Simulation summary

SbNbBi2Br2 (space group P-6m2) was studied in PBE+D3(BJ) (remark: doubtful), where its lattice constant c equals 15.23 Å.
Within DFT (LDA), Ba2ZrS4 (space group I4/mmm) (+0.5% biaxial strain in the (001) plane) (remark: without LO-TO splitting) is found to have a top optical phonon of 379 cm⁻¹.
C14 NbCo2 (space group P6_3/mmc) was studied in DFT (PBE), where its density equals 9.139 g/cm³, its mean distance to the nearest neighbour equals 2.501 Å, its lattice constant a equals 4.784 Å, its lattice constant c equals 7.729 Å and its mean distance from the Co site to its 6 nearest neighbours equals 2.390 Å.
Within PET-OMAD-S (machine-learned potential), ordered Zr0.5Ti0.5H (space group Pmmm) (ε_biax = +1% in the (010) plane) is found to have an energy relative to the unstrained cell of 1.051 meV/atom and a mean in-plane stress, positive in tension of 1.504 GPa.
Within DFT (PBEsol), Ba2ZrTiO6 (space group P4/mmm) is found to have a volume of 13.6 Å³ per atom.
A 2D sheet of ordered In0.5Ga0.5Se was studied in DFT (PBEsol), where its lattice constant a equals 3.868 Å, its lattice constant b equals 6.733 Å, its mean distance to the nearest neighbour equals 2.513 Å, its height between the outermost atoms equals 5.292 Å, its shortest distance from Ga to its first shell of neighbours equals 2.471 Å and its longest distance from Ga to its first shell of neighbours equals 2.489 Å.
Within PET-OMat-S (machine-learned potential), Cu6S3SeTe2 (space group P3m1) is found to have a lowest optical phonon at the zone centre (negative if imaginary) of 23.69 cm⁻¹.
Within DFT (PBE), Rb2MnS2 (space group Ibam) is found to have a volume of 30.5 Å³ per atom. In experiments on it, the volume is 29.44 Å³/atom (diffraction).
Within DFT (PBE), Sn3N2P2 (space group Pm) is found to have a mean distance from the Sn site to its first shell of neighbours of 2.323 Å.
ZrPtS4 (space group C2/m) (+0.8% [001] uniaxial strain) was studied in PBE0@PBE, where its calculated band gap equals 1.75 eV.
ZnPt2In3 (space group R3m) was studied in SCAN, where its density of states within about 0.2 eV of the Fermi level equals 0.390 states/eV per atom.
Within PET-MAD-S 1.6 (machine-learned potential), Sc2InAlN4 (space group Pmmm) is found to have a shear modulus (Hill average) of 149.2 GPa, a Young's modulus (Hill average) of 359.5 GPa, a Poisson's ratio (Hill average) of 0.205, a longitudinal speed of sound in a polycrystal of 8.581 km/s, a transverse speed of sound in a polycrystal of 5.226 km/s and an elastic Debye temperature of 774.3 K.
LiRuGa2 (space group Fm-3m) was studied in DFT (PBEsol), where its volume equals 13.4 Å³ per atom. As measured, LiRuGa2 (Fm-3m) has a volume of 14.03 Å³/atom (diffraction).
Within SevenNet-0 (machine-learned potential), Sc3Ge2N3O4 (space group I-4m2) is found to have a volume of 10.8 Å³ per atom.
Within DFT (r2SCAN), In2NAs (space group P3m1) (+1% biaxial (0001) strain at constant perpendicular cell length) is found to have a density of states within about 0.2 eV of the Fermi level of 0.165 states/eV per atom.
Within DFT (PBEsol), Pb4TeSe3 (space group Pm-3m) (-3.6% uniaxial strain along [111], other dimensions held) is found to have a uniaxial stress, positive in tension of -2.621 GPa.
A sheet of ZrSnSe4 was studied in DFT (r2SCAN), where its work function equals 6.05 eV.
HfWO5 (space group Pmma) (at 5 GPa) was studied in PET-MAD-S 1.6 (machine-learned potential) (remark: without LO-TO splitting), where its top optical phonon equals 1011 cm⁻¹.
FeCoB2 (space group Amm2) was studied in DFT (PBE), where its net moment equals 0.20 μB per atom.
rock-salt PbSe (space group Fm-3m) (-1.6% uniaxial strain along [110]) was studied in PET-MAD-S 1.6 (machine-learned potential) (remark: without LO-TO splitting), where its top optical phonon equals 53 cm⁻¹. Experiment gives unstrained PbSe (NaCl type, Fm-3m) a zone-centre TO phonon of 44 cm⁻¹ (77 K).
Within bond-order (force field), zinc-blende GaAs (space group F-43m) (-1.5% biaxial strain in the (110) plane) (remark: without LO-TO splitting) is found to have a top optical phonon of 313 cm⁻¹. As measured, unstrained GaAs (F-43m) has a highest zone-centre phonon of 269 cm⁻¹ (far-infrared ellipsometry).
A 2D sheet of NbSSe (both in-plane lattice constants changed by -0.75%) was studied in DFT (r2SCAN) (remark: doubtful), where its work function equals 5.76 eV.
Within PBEsol+D3(BJ), AgBiGe2P4 (space group I-4) (ε_biax = +2% in the (001) plane) is found to have a density of states within about 0.2 eV of the Fermi level of 0.172 states/eV per atom.
HfWN2 (space group P-6m2) was studied in PET-OMat-S (machine-learned potential), where its elastic constant C44 equals 152.7 GPa, its Poisson's ratio (Hill average) equals 0.304, its longitudinal speed of sound in a polycrystal equals 5.772 km/s, its transverse speed of sound in a polycrystal equals 3.065 km/s and its elastic Debye temperature equals 460.7 K.